First-principles data

When H–Si–S–Si–OCH3 dimers at +0.5% strain is calculated with Quantum ESPRESSO (PBE, equivalent core), the O 1s core-level shift is -0.08 eV and the 2p core-level shift (CLS) of the left silicon atom is 0.52 eV.
When NaTaO2 in P63/mmc is calculated with r2SCAN+rVV10, the cell volume per atom is 10.7 A^3/atom.
We ran r2SCAN+rVV10 on the (110) surface of YbPd2Pb in Fm-3m and found that its electron work function is 3.68 eV.
We ran DFT (r2SCAN) on LuZrF7 in P-1 and found that its cell volume per atom is 14.3 A^3/atom.
When Hg2Zr5N4 in R-3m is calculated with DFT (r2SCAN), the net spin moment is 0.00 μB/atom.
We ran DFT (r2SCAN) on Mg2GaB3 in P-3m1 and found that its E_form is -0.16 eV/atom.
When GaSb doped to 10^19.35 cm⁻³ with zinc, grown at 425 °C in 10^−1 bar of hydrogen with the anion chemical potential a fraction 0.5 of the way from the anion-poor to the anion-rich limit, and subsequently annealed at 425 °C is calculated with VASP (PBEsol with hybrid band edges), the log10 p (cm^-3) is 19.35, the acceptor level EA is 0.0107 eV, the log10(compensating charge concentration [cm^-3]) is 14.2 and the supersaturation of the dopant is -0.237 eV.
When Sr4Pd9Ag4H2 in R-3m is calculated with DFT (r2SCAN), the E_form is -0.44 eV/atom.
When CsCl-type thallium iodide is calculated with r2SCAN+rVV10, the cell volume per atom is 36.7 A^3/atom. Experiment gives it a volume of 36.99 Å³/atom (diffraction).
When Th2TlC2Te2 in P21/c is calculated with r2SCAN+rVV10, the cell volume per atom is 26.3 A^3/atom.
We ran PBEsol energies in the five-frequency model on Al impurity in Cu at 600 °C and −0.9 GPa (remark: positive pressure is hydrostatic tension) and found that its Arrhenius activation energy of the solute diffusivity is 2.12 eV.
We ran G₀W₀@r2SCAN on TaV2SbO10 in P21/c (start: r²SCAN) and found that its minimum direct G0W0 band gap (r2SCAN starting point) is 4.60 eV and its direct QP gap minus fundamental QP gap (G_0W_0 from r2SCAN) is 0.00 eV.